Simulation summary

According to DFT-PBEsol, zinc-blende CdSe has a volume of 28 Å³/atom. Measurements on CdSe (P63mc) find a volume of 28.05 Å³/atom (diffraction).
At the DFT-PBE level, a 2D form of BiInSTe2 (remark: doubtful) shows an electron affinity of 5.4 eV.
According to DFT-PBE, a 2D form of ordered ZrSe1.5S1.5 has a lowest optical phonon at the zone centre (negative if imaginary) of 15.86 cm⁻¹.
According to PBE0@PBE, Ga2AlP3 (P3m1) (-1.2% biaxial strain in the (0001) plane) has a theoretical smallest direct gap of 3.530 eV.
According to DFT-r2SCAN, Sc3YLu2O9 (P3m1) (+1.5% biaxial strain in the (0001) plane) has a hole mass (harmonic mean over directions) of 1.015 m_e, an energy relative to the unstrained cell of 4.850 meV/atom and a mean in-plane stress, positive in tension of 4.383 GPa.
At the rev-vdW-DF2 level, PbGe5C2 (P3m1) (at 0.5 GPa) shows a volume of 19 Å³/atom.
At the MACE-MPA-0 (machine-learned potential) level, NbTa2N3 (Cm) (-0.8% biaxial strain in the (001) plane) shows a volume of 11 Å³/atom.
At the DFT-PBE level, RuVSi (P-62m) shows a magnetic moment of 0.3 μB/atom.
According to PBE+D3(BJ), tetragonal BiOI (-0.8% biaxial strain in the (001) plane) has a strain normal to the (001) plane of 0.795 %.
According to DFT (LDA), a 2D form of CdBr2 has a theoretical smallest direct gap of 3.311 eV.
According to PET-OMAD-S+D3(BJ) (machine-learned potential), Sb2Te3 (R-3m) (+0.75% uniaxial strain along [11-20]) has an energy relative to the unstrained cell of 0.164 meV/atom and a uniaxial stress, positive in tension of 0.235 GPa.
At the DFT-HSE06 level, a 2D form of BN (+3% biaxial strain in its plane) shows an electron affinity of 1.0 eV.